- Sc2RuPt in P4/mmm: HSE06 E_f -1.18 eV atom⁻¹
- TiPtCu2 in P4/mmm: PBEsol lowest optical phonon frequency at Γ (imaginary shown as negative) 113.6 1/cm
- Ba2HgAuAs2 in P-6m2: SevenNet-0 (machine-learned potential) Hill-averaged shear modulus GH 12.03 GPa, Young's modulus (Voigt–Reuss–Hill average) 32.94 GPa, elastic stiffness c11 67.21 GPa, elastic stiffness c12 45.07 GPa, elastic stiffness c13 27.16 GPa, elastic stiffness c33 53.97 GPa
- Co2Pt2CuAl in P4mm: TPSS (remark: doubtful: it includes the strain energy of another functional's geometry) E_f -0.18 eV atom⁻¹
- IrPtAl2 in P4/mmm: PBEsol elastic stiffness c13 175.1 GPa, elastic stiffness c33 306.6 GPa, elastic stiffness c44 105.0 GPa, ν_VRH 0.300, longitudinal sound speed in the polycrystalline material 5.254 km/s, speed of sound (shear waves, polycrystal) 2.808 km/s
- Zr4CN3 in P-3m1: PBEsol E_f -1.60 eV atom⁻¹
- B1 silver chloride: GFN1-xTB (tight binding) average volume per atom 21.7 A^3/atom; vs experiment: volume = 21.33 Å³/atom (diffraction)
- MoMnFeAl in P4mm: HSE06 near-Fermi-level density of states (DOS, window half-width ≈ 0.2 eV) 0.211 states/eV per atom, avg. Fermi velocity vF 4.048 10⁵ m/s
- 4H-ZnS in P63mc, at 2.5 GPa: r²SCAN average volume per atom 19.0 A^3/atom; vs experiment: ZnS (4-layer polytype, P63mc) at ambient pressure: volume = 19.81 Å³/atom (diffraction)
- Ca2TaN3 in C2/c: r²SCAN (remark: without LO-TO splitting) highest phonon wavenumber at q = 0 (without LO–TO splitting) 776 1/cm
- Li2InAlSe2S2 in C2: r2SCAN+D3(BJ) hole eff. mass (directional harmonic avg.) 0.621 m_e, Γ-point frequency of the computational cell's topmost phonon branch 434.1 1/cm, E_mix (ref. Li2InAlSe4 and Li2InAlS4, both I-4) 4.096 meV atom⁻¹
- Cu3AuInSn in P3m1: N12 E_f -0.03 eV atom⁻¹
- V3W5 in Im-3m, on the lattice of Nb3W5: optB86b-vdW near-Fermi-level density of states (DOS, window half-width ≈ 0.2 eV) 0.681 states/eV per atom
- CdHfN2 in R-3m: PBEsol (remark: doubtful) hole eff. mass (directional harmonic avg.) 0.588 m_e
- yttrium tantalate in I41/amd: r²SCAN (remark: without LO-TO splitting) highest phonon wavenumber at q = 0 (without LO–TO splitting) 933 1/cm; vs experiment: YTaO4 (M fergusonite (monoclinic)): highest zone-centre phonon = 825 cm⁻¹ (Raman-active modes only, Raman spectroscopy)
- Nb2W3Ta4 in P-3m1, on the lattice of Nb2W3Mo4: r²SCAN (remark: without LO-TO splitting) highest phonon wavenumber at q = 0 (without LO–TO splitting) 242 1/cm